Calculated properties

According to DFT (LDA), InMgRbTe2 in Cmme, orthorhombic has a mean atomic volume of 37.9 Å3/atom. According to DFT (PBEsol), InIrSr2O6 in C2/m, monoclinic (ε_biax = +1.5% in the (001) plane) has a mean atomic volume of 13.3 Å3/atom. According to PET-OMAD-S+D3(BJ) (machine-learned potential), C2HgN2Se2 in P21/c, monoclinic (uniaxial strain ε = -2% along [010]) has a mean atomic volume of 19.2 Å3/atom. At the DFT (PBEsol) level, Ag5Cr in Cmmm, orthorhombic shows a mean atomic volume of 16.5 Å3/atom. At the PET-OMat-S (machine-learned potential) level, Li2HgSiS2Se2 in Ama2 shows a mean atomic volume of 23.3 Å3/atom. At the SevenNet-l3i5 (machine-learned potential) level, V2OF5 in C2, monoclinic shows a mean atomic volume of 13.8 Å3/atom. At the MEAM (force field) level, Cr3Si-type PtV3 (uniaxial strain ε = -2% along [111]) shows a mean atomic volume of 14.0 Å3/atom. Experiment gives unstrained PtV3 (Pm-3n) a volume of 13.95 Å³/atom (diffraction). According to DFT (PBEsol), AlMo4Ti5 in P4/mmm, tetragonal has a mean atomic volume of 15.5 Å3/atom. According to r2SCAN+rVV10, ZnPb5STe5 in P3m1, trigonal has a mean atomic volume of 39.4 Å3/atom. At the HSE06+D3 level, C2N2 in Pbca shows a mean atomic volume of 17.4 Å3/atom. At the DFT (r2SCAN) level, LaAlF6 in Fm-3m (-1% uniaxial strain along [110]) shows a mean atomic volume of 17.7 Å3/atom. According to PET-OMat-S (machine-learned potential), full-Heusler Ru2TiSi (uniaxial strain ε = +0.5% along [110]) has a mean atomic volume of 13.5 Å3/atom.